Computed values

| crystal | symmetry | case | theory | volume per atom [Å³/atom] | observed |
|---|---|---|---|---|---|
| trigonal CaAl2Si2 | P-3m1, no. 164 | +3% biaxial strain parallel to (0001) | PBEsol | 21.5 | unstrained CaAl2Si2 (P-3m1): volume 21.11 Å³/atom (diffraction) |
| trigonal ZrNbN2 | P3m1, no. 156 | - | LDA | 13.7 | - |
| tetragonal BaCaNb2O6 | P4/mmm, no. 123 | - | PBEsol | 13.1 | - |
| trigonal In5Al3N8 | P3m1, no. 156 | +0.8% biaxial strain parallel to (0001) | PBE | 14.1 | - |
| K2NiF4-type Sr2SnO4 | I4/mmm, no. 139 | +1% biaxial strain parallel to (001) | CHGNet 0.3.0 (machine-learned potential) | 15.6 | - |
| orthorhombic W3MoSe8 | Pmm2, no. 25 | uniaxial [010] strain of +3% | PBE+D3(BJ) | 20.4 | - |
| monoclinic W3MoSi8 | C2/m, no. 12 | - | MACE-MPA-0 (machine-learned potential) | 13.5 | - |
| monoclinic SnTiI8 | P2, no. 3 | - | PBE+D3(BJ) | 38.2 | - |